When Ag2HOI (Pnma) is calculated with SevenNet-l3i5 (machine-learned potential), the K0 is 15 GPa.
We ran PBE on polar orthorhombic HfO2 (Pca2_1) (-2.4% uniaxial strain along [010]) and found that its E(ε) − E(0) is 6.710 meV per atom and its uniaxial stress σ (positive in tension) is -7.542 GPa.
We ran HSE06 on Pb2SnTiO6 (P4/mmm) (at 12 GPa) and found that its calculated E_gap is 3.77 eV.
We ran PBEsol on HfZrN2 (P4/mmm) and found that its elastic modulus C13 is 114.8 GPa, its elastic modulus C33 is 621.0 GPa, its elastic modulus C44 is 122.6 GPa, its Poisson's ratio (Hill) is 0.253, its isotropic aggregate VP is 6.852 km s⁻¹ and its speed of sound (shear waves, polycrystal) is 3.939 km s⁻¹.
When Ti2AgCu (P4mm) (+3.38% shear strain between [001] and [100]) is calculated with PBE, the density of states within about 0.2 eV of the Fermi energy is 0.610 states/eV per atom, the average band velocity magnitude at EF is 3.576 10⁵ m/s, the E(ε) − E(0) is 4.664 meV per atom and the shear stress τ is 2.768 GPa.
We ran PET-OMAD-S (machine-learned potential) on WSiAs (P4/nmm) and found that its G_Hill is 75.25 GPa, its isotropic Young's modulus in the Voigt–Reuss–Hill (VRH) scheme is 197.9 GPa, its elastic modulus C11 is 212.4 GPa, its elastic modulus C12 is 163.8 GPa, its elastic modulus C13 is 133.4 GPa and its elastic modulus C33 is 331.2 GPa.
When PbCdSeTe (R3m) (-1.2% biaxial strain in the (10-10) plane) is calculated with mBJ, the calculated lowest direct bandgap is 1.412 eV.
We ran LDA on α-Ta2C (P-3m1) (-1% biaxial strain in the (0001) plane) and found that its lowest zone-centre optic mode frequency (negative when imaginary) is 133.6 cm^-1.
When wurtzite InSb (P6_3mc) (+2% biaxial strain in the (10-10) plane) is calculated with PBE (remark: without LO-TO splitting), the highest-frequency Γ mode without LO–TO splitting is 162 cm^-1. As measured, unstrained InSb (zincblende, F-43m) has a highest zone-centre phonon of 179.6 cm⁻¹ (300 K, polarized micro-Raman).
When cubic Ag2O (Pn-3m) (-1.6% biaxial strain in the (001) plane) is calculated with LDA, the volume per atom is 17.0 Å3/atom. When unstrained Ag2O (Pn-3m) is measured, the volume is 17.50 Å³/atom (diffraction).
When TiSnS4 (P-3m1) (+2.4% biaxial strain in the (0001) plane) is calculated with PBE+D3(BJ), the a-axis lattice constant is 3.615 Å, the c-axis lattice parameter is 11.17 Å, the ρ is 3.872 g/cm3, the avg. NN distance rNN is 2.519 Å, the shortest S–X distance (X in the first shell) is 2.470 Å and the longest center-to-vertex distance in the S coordination polyhedron is 2.568 Å.
We ran MS2 on NaLaTi2O6 (I-42m) (+1.2% biaxial strain in the (001) plane) and found that its volume per atom is 11.7 Å3/atom.